rigid-ion Morse (force field) run on LiNbO3-type SnZnO3, +3% uniaxial strain along [1-100] finished: average volume per atom = 11.2 Å³/atom
PBEsol run on Al4N3P (Cm) finished: average volume per atom = 12.6 Å³/atom
PBEsol run on Mo9W2Nb (Immm), -1.5% biaxial strain in the (010) plane finished: average volume per atom = 15.3 Å³/atom
PBEsol run on Bi2AuHgAs2 (Pm) finished: average volume per atom = 24.2 Å³/atom
r2SCAN+rVV10 run on SnPbSi2Te6 (P312) finished: average volume per atom = 32.7 Å³/atom
r2SCAN+D3(BJ)-ATM run on NbKO3 (P4mm), +2% uniaxial strain along [001] finished: average volume per atom = 13.0 Å³/atom [lab value: unstrained NbKO3 (P4mm): volume = 12.98 Å³/atom (diffraction)]
mBEEF run on Ga5P4Sb (Imm2), -0.5% biaxial strain in the (100) plane finished: average volume per atom = 21.7 Å³/atom
LDA run on Pd3Mg2Sb (P-3m1) finished: average volume per atom = 16.0 Å³/atom
PBEsol run on Sr2CuCoSi2 (P-4m2) finished: average volume per atom = 22.5 Å³/atom
AM05 run on SiGe2 (P-3m1) finished: average volume per atom = 22.1 Å³/atom
SevenNet-0 (machine-learned potential) run on In3NAs2 (P3m1), -3% uniaxial strain along [0001] finished: average volume per atom = 24.2 Å³/atom
PBEsol run on TiMo2Al (Ama2) finished: average volume per atom = 15.1 Å³/atom
HSE06 run on Sn3Zn8GeO16 (Cm) finished: average volume per atom = 11.4 Å³/atom
LDA run on SnGe5 (P3m1) finished: average volume per atom = 23.7 Å³/atom
PBEsol run on PtNi2Co3 (P4/mmm) finished: average volume per atom = 11.4 Å³/atom
r²SCAN run on La4PAsSb2 (P2/m), +0.5% uniaxial strain along [001] finished: average volume per atom = 32.0 Å³/atom
PBEsol run on PoGa2Se4 (I4/m) finished: average volume per atom = 25.9 Å³/atom
rVV10 run on Ge3O4 (P21/c) finished: average volume per atom = 13.7 Å³/atom
PET-OMAD-S (machine-learned potential) run on Ba3MoSe6 (C2/m) finished: average volume per atom = 30.1 Å³/atom
HSE06 run on Zn4CdS3Te2 (R3m), +1.5% biaxial strain in the (11-20) plane finished: average volume per atom = 25.0 Å³/atom
r²SCAN run on CdPb6Se7 (I4/mmm), -1% biaxial strain in the (110) plane finished: average volume per atom = 28.2 Å³/atom
HSE06 run on CdSrCs2Br6 (Fm-3m) finished: average volume per atom = 38.5 Å³/atom
BEEF-vdW run on 1T-PdSe2 (P-3m1) finished: average volume per atom = 21.3 Å³/atom [lab value: PdSe2 (Pbca): volume = 21.20 Å³/atom (diffraction)]
HISS run on V3ScO6 (R3) finished: average volume per atom = 10.4 Å³/atom
r²SCAN run on ZnY2GeO6 (R-3) finished: average volume per atom = 11.1 Å³/atom
r²SCAN run on Co2AlSi2 (P-3m1), +1.5% biaxial strain in the (10-10) plane finished: average volume per atom = 12.3 Å³/atom
r²SCAN run on K2AsOF5 (I4mm) finished: average volume per atom = 15.4 Å³/atom
HSE06 run on Al4Rh3Cu (Pmmm) finished: average volume per atom = 13.2 Å³/atom
M06-SX run on zincblende BeS (F-43m), -2% uniaxial strain along [001] finished: average volume per atom = 14.1 Å³/atom
HSE06 run on In4AsSb3 (Pmm2) finished: average volume per atom = 33.2 Å³/atom
PET-OMat-S+D3(BJ) (machine-learned potential) run on BI3 (P63/m), at 6 GPa finished: average volume per atom = 27.8 Å³/atom [lab value: BI3 (P63/m) at ambient pressure: volume = 38.96 Å³/atom (diffraction)]
B3LYP run on RbCl2F (P4/mmm), +1% uniaxial strain along [100] finished: average volume per atom = 29.1 Å³/atom